AlInGaN3 [I4mm] | rSCAN | theoretical minimum direct energy gap: 1.731 eV
zinc-blende SiGe [F-43m] | GW (G0W0@PBE) | theoretical minimum direct energy gap: 2.455 eV
double perovskite Cs2AgInF6 [Fm-3m] | HSE06 | theoretical minimum direct energy gap: 4.107 eV
ordered ReMoS₂.₅Se₁.₅, 2D slab | revPBE | theoretical minimum direct energy gap: 0.424 eV
Al6 As2 P3 Sb1 [C2] | HSE06@PBE | theoretical minimum direct energy gap: 1.813 eV
Mo1 O8 Ta1 V1 [Cm], (010)-plane biaxial strain: -2.25%, cell clamped out of plane | PBEsol | theoretical minimum direct energy gap: 1.531 eV
Ge2 Hf1 N4 O2 Si1 [P1], -1% uniaxial deformation along [010] | PBEsol | theoretical minimum direct energy gap: 2.816 eV
ordered Cd₀.₅Zn₀.₅S₀.₅Se₀.₅ [P3m1], (0001) in-plane biaxial strain of +1.2% | HSE06@PBE | theoretical minimum direct energy gap: 1.999 eV; vs experimental value: Cd0.5Zn0.5S0.5Se0.5 (wurtzite, P63mc): band gap = 2.45 eV (film, 300 K, optical transmission)
ordered Mg₀.₅Zn₀.₅Se [P3m1] | HSE06 | theoretical minimum direct energy gap: 2.620 eV
Al2 Ga4 P3 Sb3 [P4̄m2] | PBE+D3 | theoretical minimum direct energy gap: 0.270 eV
In6 Se7 [P2₁/m] | HSE06@PBE (remark: doubtful: the step to a band edge, which was taken from another method's bands, may not hold here) | theoretical minimum direct energy gap: 0.563 eV; vs experimental value: smallest direct gap = 0.77 eV (300 K, microthermoreflectance)
ordered Hf₀.₇₅Zr₀.₂₅O₂ [Amm2], (001) in-plane biaxial strain of +1.5% | HSE06@PBE | theoretical minimum direct energy gap: 6.220 eV